crystal  symmetry  case  expt.  theory  remark  volume [Å³ per atom]
CrKO2  C2/m, monoclinic  -  CrKO2 (R-3m): volume 11.97 Å³/atom (diffraction)  PET-OMat-S (machine-learned potential)  -  12.7
Hf2Zr3O10  R-3m  at 4 GPa  -  LDA  -  10.4
SiGe3  P-4m2  -3% biaxial strain in the (001) plane  -  PBEsol  -  21.2
rock-salt ScN  Fm-3m  +1.5% uniaxial strain along [001]  unstrained ScN (Fm-3m): volume 11.46 Å³/atom (diffraction)  optB88-vdW  -  11.5
NaNbS2  P63/mmc  -  volume 17.81 Å³/atom (diffraction)  PET-OMAD-S (machine-learned potential)  -  17.5
Cd3Hg3SeTe5  Cm  +2% uniaxial strain along [100]  -  PET-MAD-S 1.6+D3(BJ) (machine-learned potential)  -  33.9
cubic SrRuO3  Pm-3m  -  SrRuO3 (Pnma): volume 12.08 Å³/atom (diffraction)  SevenNet-l3i5 (machine-learned potential)  not the ground state  12.7
Co4RuSi10  C2/m, monoclinic  -1.5% [010] uniaxial strain  -  PET-OMat-S (machine-learned potential)  -  13.2
Sn2Ge3S2Te3  Cm  -0.8% uniaxial strain along [010]  -  r2SCAN  -  27.2
ZrGeSiN4  I212121, orthorhombic  -  -  PBEsol  -  11.1
t-HfO2  -  -  HfO2 (P21/c): volume 11.53 Å³/atom (diffraction)  PET-OMat-S (machine-learned potential)  -  11.2
SiC  P3m1, trigonal  -  SiC (R3m): volume 10.34 Å³/atom (diffraction)  Tersoff (force field)  -  10.1
Al2PAs  R3m  -  -  PBEsol  -  21.7
Ir2RuTiO8  Pmmm, orthorhombic  +2% (001) biaxial strain  -  PBE  -  11.1
Al3PAs2  Cmc21  -  -  GFN1-xTB (tight binding)  -  21.5
In4Se3S  P3m1, trigonal  +1.5% (0001) biaxial strain  -  PBE+D3(BJ)  -  29.0
CrHgRb2F6  Fm-3m, cubic  -  -  SevenNet-l3i5 (machine-learned potential)  -  18.6
CdGeN2  P3m1  -  -  PET-OMat-S (machine-learned potential)  -  14.0
PtCo7Ge7Si  Cm  -  -  PET-OMat-S (machine-learned potential)  -  13.5
ZnSrOTe  Cmcm, orthorhombic  -  -  PBEsol  -  23.9
Zn2SSe  P3m1, trigonal  at a pressure of 3 GPa  -  PBEsol  -  20.0
W2SSe3  P2/m  +2% biaxial strain in the (001) plane  -  optB88-vdW  -  21.4
zabuyelite (Li2CO3)  C2/c  +1.6% biaxial strain in the (001) plane  unstrained Li2CO3 (C2/c): volume 9.74 Å³/atom (diffraction)  rev-vdW-DF2  -  10.0
LaSb2AlO6  R3, rhombohedral  at a pressure of 7.5 GPa  -  PBEsol  -  12.8